DFT results

crystal; symmetry; system; functional; theoretical energy gap [eV]; measured
ordered In0.5Ga0.5S; R3m; (0001) in-plane biaxial strain of +1%; HSE06@PBE; 1.39; -
NaCl-type SrS; -; -; PBE; 2.50; band gap = 4.32 eV (an indirect gap, at an unstated temperature)
Li2GeMoO6; R-3; at 8 GPa; r²SCAN; 2.79; -
24R-SiC; R3m; +3% shear strain between [1-100] and [0001]; PBE+D3(BJ); 1.58; unstrained SiC (24-layer polytype, R3m): band gap = 2.73 eV (optical)